Calculated properties

Compound	Space group	System	experimental value	Theory	Remark	Result
AlIn3GeO8	Cm	on the lattice of AlGa3GeO8	-	DFT-PBEsol	without LO-TO splitting	highest zone-center phonon 870 cm⁻¹
LaAu2Zn2B	P4/mmm, tetragonal	-	-	LAK	-	formation energy -0.2 eV per atom
Ni3AgAu2In6	R-3, rhombohedral	ε_biax = +3% in the (0001) plane	-	vdW-DF3-opt1	-	density of states within about 0.4 eV of the Fermi level 0.474 states/eV per atom
V2Pt3	I4/mmm	-	-	DFT (LDA)	-	density of states within about 0.2 eV of the Fermi level 0.688 states/eV per atom
PbSc2RuO6	R3	-	-	DFT-PBEsol	without LO-TO splitting	highest zone-center phonon 618 cm⁻¹
Heusler ZrCu2In	-	-	-	DFT (LDA)	-	density of states within about 0.2 eV of the Fermi level 0.318 states/eV per atom; mean Fermi velocity 7.061 10⁵ m/s
Ca8Cd3Ag	P422, tetragonal	in the Ca8Zn3Ag lattice	-	DFT-HSE06	-	calculated band gap 0.0 eV
Na2PbI4	Cmmm, orthorhombic	-	-	DFT (LDA)	doubtful	hole mass (harmonic mean over directions) 0.847 m_e
antiperovskite Ca3SnO	Pm-3m	+1.5% biaxial strain in the (110) plane	unstrained Ca3SnO (Pm-3m): volume = 22.59 Å³/atom (diffraction)	r2SCAN0	-	volume 23 Å³ per atom
Ca4MgTe2S3	Imm2, orthorhombic	-	-	HISS	-	highest zone-centre vibration of the computed cell 319.8 cm⁻¹
BeZn3Se2Te2	Pmm2	at 3 GPa	-	DFT-HSE06	-	calculated smallest direct gap 2.509 eV
niobium pentoxide	C2/m, monoclinic	uniaxially strained by +1% along [001]	unstrained Nb2O5 (amorphous): static permittivity = 41.4 (ac value)	DFT-PBEsol	-	static dielectric constant 29